crystal & space group & system & theory & remark & result & measured \\
\hline
niccolite (nickel monoarsenide) & - & at 5 GPa & revPBE & - & density of states within about 0.2 eV of the Fermi level 0.565 states/eV per atom; mean Fermi velocity 5.392 10⁵ m/s & - \\
Ca6ZrO8 & Fm-3m & - & SevenNet-0 (machine-learned potential) & - & energy of formation -3.1 eV/atom & - \\
CuAl$_{3}$ & R$\bar{3}$m & +1% biaxial strain in the (11-20) plane & PET-OMat-S (machine-learned potential) & - & energy relative to the unstrained cell 1.087 meV/atom; mean in-plane stress, positive in tension 1.240 GPa & - \\
In$_{3}$Ga$_{2}$AlSb$_{6}$ & Cm & +1.5% biaxial strain in the (001) plane & PBEsol & - & volume 32 Å³/atom & - \\
V$_{6}$CoNi & Pm$\bar{3}$ & +3% uniaxial strain along [001] & r2SCAN & - & calculated band gap 0.0 eV & - \\
AuCdSn$_{2}$ & P$\bar{6}$m2 & P-6m2 order with 75% unlike pairs & r2SCAN+D3(BJ) & doubtful: it includes the strain energy of another functional's geometry & energy relative to the P-6m2 order with 50% unlike pairs -26.10 meV/atom & - \\
SmCr$_{2}$Cu$_{2}$Al & P6/mmm & - & PBE & - & energy of formation 0.0 eV/atom & - \\
ScAlO3 & R3c & - & PBEsol & - & lowest optical phonon at the zone centre (negative if imaginary) 236.8 cm⁻¹; mean electronic relative permittivity 4.242; long-wavelength refractive index (mean over directions) 2.060; birefringence (extraordinary less ordinary index) -0.065 & - \\
Y$_{2}$InN$_{3}$ & Immm & - & SevenNet-0+D3(BJ) (machine-learned potential) & - & lowest optical phonon at the zone centre (negative if imaginary) 104.3 cm⁻¹ & - \\
WReS$_{4}$ & - & sheet & PBEsol & - & density of states within about 0.2 eV of the Fermi level 0.524 states/eV per atom & - \\
CoPt$_{2}$NiSi$_{2}$ & R3m & at 3 GPa & SCAN & - & density of states within about 0.2 eV of the Fermi level 0.585 states/eV per atom & - \\
wurtzite GaAs & P63mc & +1% biaxial strain in the (10-10) plane & PBEsol+D3 & without LO-TO splitting & top optical phonon 268 cm-1 & GaAs (P63mc): highest zone-centre phonon = 267 cm⁻¹ (nanostructure, Raman scattering at room temperature) \\
MnCr$_{2}$S$_{4}$ (manganese thiochromite) & C2/m & +2.4% uniaxial strain along [010], other dimensions held & PBEsol & - & mean distance to the nearest neighbour 2.360 Å; shortest distance from Mn to its first shell of neighbours 2.431 Å; longest distance from Mn to its first shell of neighbours 2.482 Å & - \\
Co$_{3}$FeSi$_{4}$ & R3 & - & MACE-MPA-0 (machine-learned potential) & - & elastic constant C44 136.9 GPa; Poisson's ratio (Hill average) 0.261; longitudinal speed of sound in a polycrystal 7.908 km/s; transverse speed of sound in a polycrystal 4.499 km/s; elastic Debye temperature 676.1 K & - \\
GeSSe & - & sheet, -1.5% biaxial strain in its plane & PBE & - & lowest optical phonon at the zone centre (negative if imaginary) 115.5 cm⁻¹ & - \\
CdHgSeTe & Pmm2 & - & PBE+D3(BJ) & - & lowest optical phonon at the zone centre (negative if imaginary) 16.81 cm⁻¹ & - \\
Zn2SnSiO6 & R3 & - & PBEsol & - & hole mass (harmonic mean over directions) 2.732 m_e & - \\
LaIr$_{3}$ & R$\bar{3}$m & at 16 GPa & vdW-DF-cx & - & density of states within about 0.4 eV of the Fermi level 0.872 states/eV per atom & - \\
Nb$_{2}$CGe MAX phase & - & - & LDA (VWN) & - & density of states within about 0.2 eV of the Fermi level 0.366 states/eV per atom & - \\
B1 potassium bromide & - & at 4 GPa & r2SCAN & - & mean electron mass 0.36 m_e & KBr (Fm-3m) at ambient pressure: electron mass = 0.7 m_e (polaron mass, low temperature, cyclotron resonance) \\
Al$_{3}$P$_{2}$As & P3m1 & -1.6% biaxial strain in the (0001) plane & PBEsol & - & static permittivity 11 & - \\
TaWS3Se & - & sheet, +2% uniaxial strain in its plane, at right angles to a shortest lattice vector, other dimensions held & RPBE & - & density of states within about 0.2 eV of the Fermi level 0.462 states/eV per atom & - \\
LiLaCdP$_{2}$ & Pmmm & - & LDA & doubtful & density of states within about 0.2 eV of the Fermi level 0.244 states/eV per atom & - \\
YbMg2Bi2 & P-3m1 & +2.4% biaxial strain in the (0001) plane, other dimensions held & SevenNet-0 (machine-learned potential) & - & energy relative to the unstrained cell 6.194 meV/atom; mean in-plane stress, positive in tension 1.281 GPa & - \\